Computed values

ordered Ge0.5Si5.5C (space group R3m), uniaxial strain ∥ [0001]: -1.6% / SevenNet-0 (machine-learned potential) / strain energy Es 1.779 meV per atom / σ (uniaxial, tension positive) -2.084 GPa
Fe1 Mn2 Nb3 (space group P4/mmm) / r²SCAN / C13 139.6 GPa / C33 334.6 GPa / C44 72.98 GPa / largest local spin magnetic moment μ_spin 1.788 μB / Poisson's ratio (Hill) 0.322 / polycrystalline longitudinal sound velocity 6.172 km/s
Hf2PdPt5 (space group I4/mmm) / PBEsol / polycrystalline longitudinal sound velocity 4.658 km/s / transverse sound velocity vt of the polycrystalline aggregate 2.525 km/s / Debye temperature from elastic wave velocities 334.6 K
ordered GaP0.5As0.25Sb0.25 (space group P3m1) / PET-OMat-S (machine-learned potential) / lowest Γ-point phonon frequency excluding acoustic modes (imaginary reported as negative) 39.57 cm^-1
ordered SnS0.25Se0.25Te0.5 (space group R-3m), P = 6 GPa / HSE06 / volume per atom 26 Å³ per atom
Cu1 S3 Sn1 (space group R-3), uniaxial strain ∥ [0001]: -0.75% / r²SCAN+D3(BJ) / lowest Γ-point phonon frequency excluding acoustic modes (imaginary reported as negative) 66.24 cm^-1
La1 Mn2 Si2 (space group I4/mmm) / LAK / calculated energy band gap 0.0 eV
zinc-blende ZnO, uniaxial strain ∥ [001]: -2.4% / PBEsol / volume per atom 12 Å³ per atom; vs experimental value: unstrained ZnO (P63mc): volume = 11.80 Å³/atom (diffraction)
Ga3 Pd2 (space group P-3m1) / HSE06 / bulk modulus B0 120 GPa
Ag1 Pt4 Ti5 (space group Pmmm) / PBEsol / DOS within ~0.4 eV of EF 1.004 states/eV per atom / Hill shear modulus 82.87 GPa / isotropic Young's modulus in the Voigt–Reuss–Hill (VRH) scheme 217.8 GPa / ω_max(Γ) of the simulation cell 286.2 cm^-1 / Poisson's ratio (Hill) 0.314 / polycrystalline longitudinal sound velocity 4.978 km/s
ordered Cd0.8Hg0.2Te (space group Imm2) / r²SCAN / density ρ 6.060 g/cm3 / average nearest-neighbor distance 2.839 angstrom / unit cell dimension a 4.643 angstrom / lattice constant b 23.19 angstrom / unit cell dimension c 6.556 angstrom / mean bond length between the Hg site and its 4 nearest neighbours 2.847 angstrom
Al3 Ga3 S3 Se2 Te1 (space group P31m), +2% (0001) biaxial strain, out-of-plane dimension fixed / DSH+SOC / calculated lowest direct bandgap 2.427 eV
Cl3 F1 Rb2 V1 (space group Immm) / MACE-MPA-0 (machine-learned potential) (remark: not the ground state) / volume per atom 27 Å³ per atom
Cd1 S4 Te2 Zn5 (space group Cm) / WC (remark: doubtful: it includes the strain energy of another functional's geometry) / energy of mixing ΔE_mix (reference states: Zn3S2Te and Cd3S2Te, both in space group Imm2) 9.965 meV per atom
L10 AuCu (space group P4/mmm), uniaxial strain ∥ [100]: -2% / EAM (force field) (remark: without LO-TO splitting) / top zone-centre optical mode 214 cm^-1
Cd1 S2 Sn1 (space group P4/mmm) / PET-OMAD-S (machine-learned potential) / volume per atom 22 Å³ per atom
ordered LiBa0.5Sr0.5Sb (space group P-4m2) / DD-r²SCANH / calculated energy band gap 2.5 eV
Ca1 Mg1 P2 Sr1 (space group Cmc21) / PET-MAD-S 1.6 (machine-learned potential) / Hill shear modulus 33.14 GPa / isotropic Young's modulus in the Voigt–Reuss–Hill (VRH) scheme 80.16 GPa / Poisson's ratio (Hill) 0.209 / polycrystalline longitudinal sound velocity 5.621 km/s / transverse sound velocity vt of the polycrystalline aggregate 3.408 km/s / Debye temperature from elastic wave velocities 383.9 K
Au1 Cu3 Zn4 (space group P4/mmm), +1.5% [100]/[001] shear strain / PET-OMat-S (machine-learned potential) / lowest Γ-point phonon frequency excluding acoustic modes (imaginary reported as negative) 74.26 cm^-1
Ag2 Cu1 Mg4 (space group R-3m) / SevenNet-0 (machine-learned potential) / volume per atom 19 Å³ per atom
perovskite Ti3AlC / PBEsol / volume per atom 14 Å³ per atom
In (space group I4/mmm), +2% uniaxial strain along [001] / HISS / calculated energy band gap 0.0 eV; vs experimental value: unstrained In (I4/mmm): band gap = 0 eV (a metal, no gap)
Ba1 Y1 Zn4 (space group Immm) / HSE06 (remark: doubtful: it relaxed to a cell whose proportions differ from the given one's by over 8%) / DOS within ~0.2 eV of EF 0.662 states/eV per atom
ordered PdGe0.4Si0.6 (space group P4/mmm) / r²SCAN+rVV10 / volume per atom 15 Å³ per atom
In2 La1 Pd1 Si1 (space group Imm2) / WC / calculated energy band gap 0.0 eV
Cr1 Ir3 (space group P2/m) / HSE06 (remark: not the ground state) / ΔHf -0.1 eV/atom
Hf1 O3 Sn1 (space group R3m) / WC / orientationally averaged effective hole mass (harmonic average) 0.885 m₀
Ba1 Bi1 Mg2 Sb1 (space group P3m1) / PBEsol (remark: doubtful) / total (electronic + ionic) dielectric constant 18
hexagonal Fe3Sn, +1.2% isotropic strain within the (0001) plane / r²SCAN / strain along the (0001) plane normal -0.749 %
S5 Te1 Zn6 (space group Cm), uniaxial strain ∥ [010]: +2% / PET-OMat-S (machine-learned potential) / lowest Γ-point phonon frequency excluding acoustic modes (imaginary reported as negative) 45.47 cm^-1
Pt2 S2 Se4 Zr1 (space group Cm) / r²SCAN+D3(BJ) / CBM effective mass 0.43 m₀
Ba2 Ca6 La3 Sr1 (space group I4mm), +1.5% isotropic strain within the (110) plane / HSE06 / calculated energy band gap 0.0 eV